crystal, symmetry, system, method, remark, result, experiment
Rb2CaMgSb2, P-4m2, "neutral Mg-on-Ca antisite, 24-atom cell", HSE06, -, calculated largest spacing between adjacent energy levels near the Fermi level 1.713 eV; calculated HOMO-LUMO energy gap ΔE_HL 1.713 eV, -
trigonal SnPbMgSe3, P3m1, "neutral Mg antisite on the Sn site (Mg_Sn), 54-site supercell", r2SCAN, -, calculated largest spacing between adjacent energy levels near the Fermi level 0.679 eV; calculated HOMO-LUMO energy gap ΔE_HL 0.679 eV, -
RbKAuP, Amm2, -, PBE0, -, calculated largest spacing between adjacent energy levels near the Fermi level 2.228 eV; calculated HOMO-LUMO energy gap ΔE_HL 2.228 eV, -
tetragonal ZnSiN2, I-42d, "Li replacing Zn (Li_Zn), 1 in every 8 substituted", LDA, -, calculated largest spacing between adjacent energy levels near the Fermi level 3.250 eV; calculated HOMO-LUMO energy gap ΔE_HL 0.000 eV, -
monoclinic Al5GaP3Sb3, Pm, -, DD-r2SCANH, -, calculated largest spacing between adjacent energy levels near the Fermi level 1.198 eV; calculated HOMO-LUMO energy gap ΔE_HL 1.198 eV, -
tetragonal SnCs2Cl4Br2, I4/mmm, "O replacing Cl (O_Cl), 1 in every 16 substituted", HSE06, -, calculated largest spacing between adjacent energy levels near the Fermi level 3.130 eV; calculated HOMO-LUMO energy gap ΔE_HL 3.130 eV; M_tot per cell 1 μB; maximum local spin moment 0.811 μB, -
rhombohedral WMn3O6, R-3, "neutral Mn vacancy (V_Mn), 40-site supercell", Hartree-Fock, not the ground state; doubtful, calculated largest spacing between adjacent energy levels near the Fermi level 11.75 eV, -
rhombohedral V2Ni2SrO8, R-3, -, PBEsol, -, calculated largest spacing between adjacent energy levels near the Fermi level 0.996 eV; calculated HOMO-LUMO energy gap ΔE_HL 0.996 eV, -
monoclinic CdK2P2O7, C2/c, "F replacing O (F_O) (site 3 of 4), 1 in every 14 substituted", HSE06, -, calculated largest spacing between adjacent energy levels near the Fermi level 4.023 eV; calculated HOMO-LUMO energy gap ΔE_HL 0.000 eV, -
monoclinic Au2KRb3Sb2, Pm, "neutral Rb vacancy (V_Rb) (site 3 of 3), 32-site supercell", LDA, "doubtful: the moment doesn't fit the electron count, so bands are partly filled on this k-mesh", calculated largest spacing between adjacent energy levels near the Fermi level 1.004 eV; calculated HOMO-LUMO energy gap ΔE_HL 0.000 eV, -
hexagonal Ba3Sb2P, P-62m, -, mBEEF, -, calculated largest spacing between adjacent energy levels near the Fermi level 0.659 eV; calculated HOMO-LUMO energy gap ΔE_HL 0.659 eV, -
orthorhombic BaS3, Aea2, "Bi replacing S (Bi_S) (5-fold site), 1 in every 24 substituted", HSE06, -, calculated largest spacing between adjacent energy levels near the Fermi level 0.942 eV; calculated HOMO-LUMO energy gap ΔE_HL 0.942 eV; M_tot per cell 1 μB; maximum local spin moment 0.224 μB, "BaS3 (P-421m): optical gap = 2.6 eV (give or take 0.1, at room temperature, from a Tauc plot of transmittance, on a polycrystalline film)"